Computed values

Compound	Symmetry	Case	Method	Result	experimental value
RhGa3	Cmcm	-	DFT (r2SCAN)	volume 16 Å³/atom	RhGa3 (Cmc21): volume = 15.56 Å³/atom (diffraction)
NaNbN2	R-3m, rhombohedral	-	DFT (r2SCAN)	formation energy per atom -1.0 eV atom⁻¹	-
TaTc(111) surface	Pm-3m, cubic	-	r2SCAN+rVV10	E_surf 3.9 J/m²	-
Na3Er2Cl9	R32	-	DFT (r2SCAN)	volume 27 Å³/atom	-
K2CaRuH6	Fm-3m, cubic	-	r2SCAN+rVV10	density 2.96 g cm⁻³; energy above the convex hull of competing phases 107 meV/atom; cohesive energy per atom 2.87 eV atom⁻¹	-
ZnTe, doped with 10^16.8 cm⁻³ Cu, grown at 600 °C with anion share 0.98	-	-	VASP (PBEsol with hybrid band edges)	base-10 logarithm of the hole concentration per cm³ 16.65; log10 of the compensating charge concentration in cm⁻³ 12.21; dopant supersaturation -0.681 eV	-
TlCuThSe3	Cmcm	(010) surface	HSE06, with the vacuum from r2SCAN+rVV10	ionization energy (HSE06) 4.86 eV; depth of the HSE06 conduction band edge below the vacuum level at the most stable surface 2.61 eV	-
2H-NbSe2	P63/mmc, hexagonal	-	optB86b-vdW	density 6.45 g cm⁻³; energy above the convex hull of competing phases -35 meV/atom; total DOS at the Fermi energy 0.95 per eV per atom	density = 6.3 g/cm³ (hexagonal, 298 K)
ThGeS	P4/nmm, tetragonal	-	DFT (r2SCAN)	volume 23 Å³/atom	ThGeS (I4/mmm): volume = 22.18 Å³/atom (diffraction)
Cs2SrF4	I4/mmm, tetragonal	-	r2SCAN+rVV10	formation energy per atom -3.5 eV atom⁻¹	-
Be2TeSe	I-42d, tetragonal	-	HSE06+D3	magnetization M 0.0 μB/atom	-
400 °C-annealed GaAs with a GaSb content of 50% and zinc doping of 10^18.17 cm⁻³ (growth conditions: 430 °C, anion share 0.6, 10^−1 bar hydrogen)	-	-	HSE (33% exact exchange) with PBEsol spin-orbit shift	acceptor binding energy 0.0171 eV	-
SiMe3(NMe2), 380 °C	-	-	PySCF (B3LYP, small basis)	surface reaction energy on oxide -0.76 eV; log10 of the oxide selectivity 7.67; decimal logarithm of the fractional coverage on the more slowly coated surface -7.18	-
Mo3As4	C2/m	-	DFT (r2SCAN)	maximum magnetic moment on an individual atom 0.81 Bohr magnetons; magnetization 0.00 T; abs((N_↑ − N_↓)/(N_↑ + N_↓)) at EF 0.0 %; energy change from FM to the most stable non-FM ordering -26 meV per magnetic atom	-
Zr4Si3Te5	P-42m, tetragonal	-	r2SCAN+D4	formation energy per atom -0.8 eV atom⁻¹	-
αII-VO(PO4)	-	-	DFT (r2SCAN)	magnetization M 0.0 μB/atom	-